Simulation summary

When Mg₂GeSiN₄ in Pc is calculated with revPBE+D3, the mean electron effective mass is 0.29 m_e. When Ti2NbWCo8 in Pmm2 (+1% biaxial strain in the (010) plane) is calculated with PBEsol, the density of states within about 0.4 eV of the Fermi level is 1.501 states/eV per atom, the spin polarisation near the Fermi level is -9.59 %, the largest spin moment on one atom is 0.396 μB and the mean in-plane stress, positive in tension is 4.490 GPa. When AlAsO4 in P3121 is calculated with PBEsol, the mean electron effective mass is 0.51 m_e. We ran PET-OMat-S (machine-learned potential) on ZnHg₃ in Pm3̄m and found that its volume is 27 Å³/atom. We ran PET-OMat-S (machine-learned potential) on CoNaCs₂F₆ in Fm3̄m and found that its shear modulus (Hill average) is 16.20 GPa, its Young's modulus (Hill average) is 42.26 GPa, its elastic constant C11 is 48.57 GPa, its elastic constant C12 is 29.69 GPa, its elastic constant C44 is 23.25 GPa and its Poisson's ratio (Hill average) is 0.304. When ScGaN2 in P3m1 (+1.5% biaxial strain in the (11-20) plane) is calculated with PBEsol, the energy relative to the unstrained cell is 4.215 meV/atom and the mean in-plane stress, positive in tension is 3.678 GPa. When a two-dimensional crystal of GeSe (germanium(II) selenide) (+1.5% in-plane biaxial strain) is calculated with PBE (remark: without LO-TO splitting), the highest zone-center phonon frequency is 235 cm-1. We ran PBE+U on Gd₅Ge₂Sb₂ in Cmce and found that its lattice constant a is 15.42 Å, its lattice constant b is 7.978 Å and its lattice constant c is 7.973 Å. Experimentally, Gd5Ge2Sb2 (Cmce) has a = 15.172, b = 7.982, c = 7.98 Å (on the paper's own axes). When Ni₂PtFe in Pmmm (under biaxial strain of +1.6% in the (001) plane, other dimensions fixed) is calculated with PBEsol (remark: doubtful), the energy relative to the unstrained cell is 9.300 meV/atom. When Ru₄C in Pm3̄m is calculated with PET-OMat-S (machine-learned potential), the formation energy is 0.4 eV/atom. When a two-dimensional crystal of MgCdCl₄ (+0.8% in-plane biaxial strain) is calculated with PBE, the energy relative to the unstrained cell is 0.234 meV/atom and the mean in-plane stress, positive in tension is 0.338 N/m. When Ru₂LaKO₆ in P4/mmm is calculated with MS2, the computed band gap is 0.0 eV. We ran PBEsol on HfTiO4 in Pmmm (remark: doubtful) and found that its mean electron effective mass is 0.94 m_e. When Sr3B2Mn3O12 in P-62m is calculated with PBE+U, the formation energy is -2.5 eV/atom. We ran LDA on Fe₃ReGe₈ in C222 and found that its density is 9.245 g/cm³, its mean distance to the nearest neighbour is 2.489 Å, its lattice constant a is 4.952 Å, its lattice constant b is 8.236 Å, its lattice constant c is 8.233 Å and its mean distance from the Re site to its 10 nearest neighbours is 2.547 Å. We ran GFN1-xTB (tight binding) on MnP-type NiSi in Pnma (+0.8% biaxial strain in the (001) plane) (remark: doubtful: it relaxed to a cell whose proportions differ from the given one's by over 8%) and found that its volume is 14 Å³/atom. When unstrained NiSi (Pnma) is measured, the volume is 12.09 Å³/atom (diffraction). When BiHg₂Cl in R3m is calculated with PW91 (remark: doubtful: it includes the strain energy of another functional's geometry), the formation energy is -0.2 eV/atom. We ran PBE+U on CrZnLiF₆ in P3̄1c and found that its net magnetic moment is 0.3 μB/atom. We ran HSE06@PBE on Ta₃N₅ (tritantalum pentanitride) in Imm2 (under biaxial strain of +3% in the (001) plane, other dimensions fixed) and found that its computed smallest direct gap is 2.634 eV. When Au₂K₂GeSe₄ in Fddd is calculated with r2SCAN, the volume is 29 Å³/atom. When PbMgSSe in R3m is calculated with AM05 (remark: without LO-TO splitting), the highest zone-center phonon frequency is 233 cm-1. We ran HSE06@PBE on Al₂YLaO₆ in I4̄2m (-2% isotropic strain within the (001) plane) and found that its computed smallest direct gap is 5.244 eV. We ran vdW-DF on MnFeCo3Ni3 in Pmm2 (remark: doubtful: it includes the strain energy of another functional's geometry) and found that its formation energy is 0.0 eV/atom. We ran GFN1-xTB (tight binding) on MoSSe in P3̄m1 (remark: doubtful: it relaxed to a cell whose proportions differ from the given one's by over 8%) and found that its shear modulus (Hill average) is 22.70 GPa, its Young's modulus (Hill average) is 58.76 GPa, its elastic constant C11 is 135.8 GPa, its elastic constant C12 is 35.71 GPa and its elastic constant C13 is 10.56 GPa.